First-principles data

| crystal | symmetry | system | functional | remark | result | experiment |
|---|---|---|---|---|---|---|
| (10-10)-oriented Sc3Ir2In3 surface | P-62m | 12.8-Å-thick slab | DFT (PBEsol) | doubtful | density of states N(E) averaged over approximately E_F ± 0.2 eV 0.656 states/eV per atom | - |
| (100)-oriented CoSb2-type RhP2 surface | - | 10.6-Å-thick slab | hybrid DFT (HSE06) | - | conduction band minimum below the vacuum level 5.25 eV | - |
| Ca2Pd4InSn | - | slab model of the (10-10) surface, thickness: approx. 8 Å | DFT (r2SCAN) | - | electron work function 3.46 eV | - |
| Sc4Co2Cu | R-3m | - | MACE-MPA-0 (machine-learned potential) | without LO-TO splitting | highest phonon wavenumber at q = 0 (without LO–TO splitting) 199 cm^-1 | - |
| (010)-oriented TiCo surface | Pnma | 6.1-Å-thick slab | DFT (PBEsol) | - | electron work function 4.51 eV | - |
| (10-10)-oriented Sr2AsCl surface | R-3m | 7.7-Å-thick slab | HISS | - | calculated band gap E_g 0.00 eV | - |
| AuSnInSe3 | Cmcm | (110) surface, 11.5 Å film | DFT (r2SCAN) | - | conduction band minimum below the vacuum level 4.80 eV | - |
| (110)-oriented Pb3S2I2 surface | C2/m | 12.3-Å-thick slab | DFT (r2SCAN) | - | surface formation energy 0.22 J/m2 | - |
| GeP | R-3m | nanosheet, 2L | rVV10 | - | cleavage energy E_cl 0.41 J/m2 | - |
| InCuSb | F-43m | - | DFT (PBEsol) | - | V/N 21.7 Å3/atom | - |
| NbVO5 | Pmn21 | - | rVV10 | - | speed of sound (shear waves, polycrystal) 3.270 km s⁻¹; θ_D from elastic constants 459.6 K | - |
| Na3InCl6 | R3 | Mg_{Na} center (site 3 of 3), site fraction 1/9 | PBEsol+D3(BJ) | doubtful: it includes the strain energy of another functional's geometry | substitution energy 0.67 eV | - |
| In2VO5 | Cmcm | - | DFT (r2SCAN) | - | cell parameter a 3.789 Å; lattice constant b 10.73 Å; c-axis length 10.34 Å; ρ 5.696 g cm⁻³; mean nearest-neighbour distance 1.956 Å; shortest interatomic distance 1.828 Å | In2VO5 (Pnma): density 6.52 g/cm³ (single crystal, measured density) |
| Na2ZnSiSe4 | I-4 | - | DFT (r2SCAN) | doubtful: it includes the strain energy of another functional's geometry | formation energy per atom -0.95 eV per atom | - |
| Nb5VNi2 | P-4m2 | - | SevenNet-0 (machine-learned potential) | - | formation energy per atom -0.03 eV per atom | - |
| Be4B | P4/nmm | - | PET-OMAD-S (machine-learned potential) | - | V/N 7.8 Å3/atom | volume 8.00 Å³/atom (diffraction) |